First-principles data

- YNiAl2 (space group Cmcm): PET-OMat (a learned potential that was trained on PBE), at its own relaxed structure and not DFT's volume 17.8 Å³ per atom
- cassiterite (SnO₂): MS2 volume 12.3 Å³ per atom [experiment: volume = 11.91 Å³/atom (diffraction)]
- pyrochlore Yb₂Ti₂O₇: B3LYP volume 11.7 Å³ per atom [experiment: volume = 11.48 Å³/atom (293 K, diffraction)]
- HgF2 (space group Fm-3m): vdW-DF2 volume 15.7 Å³ per atom [experiment: volume = 14.17 Å³/atom (diffraction)]
- B2 LuIr (space group Pm3̄m): vdW-DF3-opt2 volume 18.5 Å³ per atom [experiment: volume = 18.46 Å³/atom (diffraction)]
- alpha-Na₂IrO₃: r2SCAN0 volume 10.9 Å³ per atom
- AlCl₃ (space group C2/m): rev-vdW-DF2 volume 22.2 Å³ per atom [experiment: volume = 22.09 Å³/atom (diffraction)]
- BiO(IO₃) (space group Pca2₁): DFT-HSE06 volume 15.2 Å³ per atom [experiment: volume = 14.96 Å³/atom (296 K, diffraction)]
- BaTi₅O₁₁ (space group P2₁/c): DFT-r2SCAN volume 11.9 Å³ per atom [experiment: volume = 11.77 Å³/atom (diffraction)]
- Ba5(BO3)3F (space group Pnma): MS2 volume 16.1 Å³ per atom [experiment: volume = 16.12 Å³/atom (293 K, diffraction)]
- SrMgSnSe₄ (space group Fdd2): DFT-HSE06 volume 29.2 Å³ per atom [experiment: volume = 28.47 Å³/atom (293 K, diffraction)]
- InPS₄ (space group I4̄): vdW-DF-cx volume 23.8 Å³ per atom [experiment: volume = 23.87 Å³/atom (diffraction)]
- rock-salt VO: r2SCAN+U volume 10.0 Å³ per atom [experiment: volume = 8.57 Å³/atom (diffraction)]
- SrAuSi₃ (space group I4mm): LAK volume 19.6 Å³ per atom
- BaCu₂GeS₄ (space group P3₁21): optB88-vdW volume 22.0 Å³ per atom [experiment: BaCu2GeS4 (P31): volume = 21.65 Å³/atom (diffraction)]
- YAlO₃ perovskite: revPBE+D3 volume 10.2 Å³ per atom [experiment: YAlO3 (P63/mmc): volume = 12.34 Å³/atom (diffraction)]
- C54 TiSi₂: BEEF-vdW volume 14.0 Å³ per atom [experiment: volume = 14.14 Å³/atom (diffraction)]
- Eu₃In₂P₄ (space group Pnnm): DFT-r2SCAN volume 25.3 Å³ per atom [experiment: volume = 25.59 Å³/atom (90 K, diffraction)]
- CsCl-type CsI (space group Pm3̄m): AM05 volume 49.2 Å³ per atom [experiment: volume = 47.62 Å³/atom (diffraction)]
- orthorhombic K₂SO₄: PBE0 volume 15.9 Å³ per atom [experiment: volume = 15.17 Å³/atom (50 K, diffraction)]
- Tl₂Cu₂SnS₄ (space group Ibam): OFR2 volume 22.2 Å³ per atom [experiment: volume = 22.58 Å³/atom (175 K, diffraction)]
- Hg3AsS4Cl (space group P63mc): revPBE+D3 volume 23.4 Å³ per atom
- Cs₂CdGe₃S₈ (space group P2₁2₁2₁): BLYP (remark: it relaxed far from the starting structure) volume 35.6 Å³ per atom [experiment: volume = 28.32 Å³/atom (293 K, diffraction)]
- Sn₂P₂S₆ (space group Pc): DFT-PBEsol volume 22.2 Å³ per atom [experiment: volume = 22.86 Å³/atom (diffraction)]
- tetragonal AgInS₂: r2SCAN0 volume 24.5 Å³ per atom [experiment: volume = 24.16 Å³/atom (diffraction)]
- Ba₃Bi₂TeO₉ (space group P3̄c1): r2SCAN+D3 volume 16.3 Å³ per atom [experiment: volume = 16.41 Å³/atom (diffraction)]
- BiPS₄ (space group Ibca): B3LYP volume 27.9 Å³ per atom [experiment: volume = 24.13 Å³/atom (diffraction)]
- EuIn2As2 (space group P63/mmc): DFT-PBE volume 28.5 Å³ per atom [experiment: volume = 27.42 Å³/atom (90 K, diffraction)]
- Tl₂Hg₃Se₄ (space group C2/c): DFT (LDA) volume 25.6 Å³ per atom [experiment: volume = 27.26 Å³/atom (293 K, diffraction)]
- cubic La₂O₃ (space group Ia3̄): r2SCAN+rVV10 volume 18.2 Å³ per atom [experiment: volume = 18.62 Å³/atom (diffraction)]
- blue vitriol (CuSO₄·5H₂O): SCAN volume 8.4 Å³ per atom [experiment: volume = 8.72 Å³/atom (diffraction)]
- orthorhombic TiPd martensite: DFT (LDA) volume 14.7 Å³ per atom [experiment: TiPd (Pm-3m): volume = 16.08 Å³/atom (diffraction)]